Calculated properties

Task: estimate the PBEsol result for monoclinic GaAlN<sub>2</sub> (Pm) (biaxially strained by +0.75% in the (100) plane).
Answer: longest Ga–X distance (X = first-shell neighbor) 2.121 Å and lattice strain Δd/d<sub>0</sub> of the (100) planes -0.341 %

Q: What does PBEsol give for monoclinic Ga<sub>6</sub>AlAs<sub>6</sub>Sb (Cm) ((001)-plane biaxial strain: +1.6%, cell clamped out of plane)?
A: The average nearest-neighbour interatomic distance is 2.495 Å, the minimum distance from Ga to its nearest neighbors is 2.482 Å and the longest Ga–X distance (X = first-shell neighbor) is 2.646 Å.

Task: estimate the HSE06@PBE result for trigonal elemental selenium (Se) (P3<sub>1</sub>21) (+1.2% shear deformation between [0001] and [11-20]).
Answer: computed direct band gap 1.049 eV
Experiment gives unstrained Se (P3221) a smallest direct gap of 1.95 eV (at an unstated temperature).

Task: estimate the PBE result for orthorhombic HfTi<sub>2</sub>N<sub>3</sub> (Immm).
Answer: formation energy per atom -1.73 eV atom⁻¹

Task: estimate the LDA result for ZrTiO4 (P-3m1) (remark: doubtful: it includes the strain energy of another functional's geometry).
Answer: formation energy per atom -3.32 eV atom⁻¹
When ZrTiO4 (Pbcn) is measured, the formation enthalpy is -2024.1 kJ/mol (298 K).

Q: What does SCAN give for rhombohedral Na<sub>2</sub>BiSbO<sub>6</sub> (R3) (biaxially strained by -0.5% in the (0001) plane) (remark: doubtful)?
A: The orientationally averaged effective hole mass (harmonic average) is 6.725 m_e.

Task: estimate the PBE result for trigonal ZrNbN<sub>2</sub> (P3m1).
Answer: electronic DOS g(E<sub>F</sub>) 0.799 states/eV per atom and average band velocity magnitude at E<sub>F</sub> 2.709 10⁵ m/s

Task: estimate the SevenNet-0 (machine-learned potential) result for tetragonal Li<sub>2</sub>NbSe<sub>2</sub> (P-4m2).
Answer: V/N 21.6 Å³ per atom

Q: What does PBEsol give for IrCoAl2 (Fm-3m)?
A: The minimum optical phonon frequency ω<sub>min</sub> at the Γ point (imaginary modes negative) is 202.8 1/cm.

Q: What does PET-OMAD-S (machine-learned potential) give for HfMoN2 (P-3m1)?
A: The V/N is 10.7 Å³ per atom.

Q: What does SCAN give for orthorhombic NiGe (Pnma) (+2% biaxial strain in the (010) plane)?
A: The density of states N(E) averaged over approximately E<sub>F</sub> ± 0.2 eV is 0.332 states/eV per atom.

Q: What does PBE give for cubic CoPt (Pm-3m)?
A: The density of states N(E) averaged over approximately E<sub>F</sub> ± 0.2 eV is 1.664 states/eV per atom, the spin polarisation in the vicinity of the Fermi level is -86.55 % and the largest local magnetic moment (spin contribution) is 1.973 Bohr magnetons.
In experiments on CoPt (P4/mmm), the ordered moment is 1.7 μB (for Co, on a powder).

Q: What does r²SCAN+D4 give for In4Se3S (P3m1) (+1% uniaxial strain along [1-100])?
A: The computed E<sub>gap</sub> is 0.74 eV.

Task: estimate the PBE result for orthorhombic K<sub>2</sub>NiAs<sub>2</sub> (Cmcm).
Answer: largest local magnetic moment (spin contribution) 0.000 Bohr magnetons

Task: estimate the PBE result for orthorhombic TaNbN<sub>2</sub> (Pmm2) (biaxially strained by +2% in the (001) plane).
Answer: density of states N(E) averaged over approximately E<sub>F</sub> ± 0.2 eV 0.048 states/eV per atom, elastic strain energy 19.27 meV per atom and average in-plane stress (tensile positive) 13.69 GPa

Task: estimate the r2SCAN result for trigonal Ga<sub>2</sub>PAs (P3m1).
Answer: mass per unit volume 4.744 g/cm3, average nearest-neighbour interatomic distance 2.388 Å, unit cell dimension a 3.930 Å, c-axis length 19.26 Å and avg. NN distance at the Ga site (4 neighbors) 2.407 Å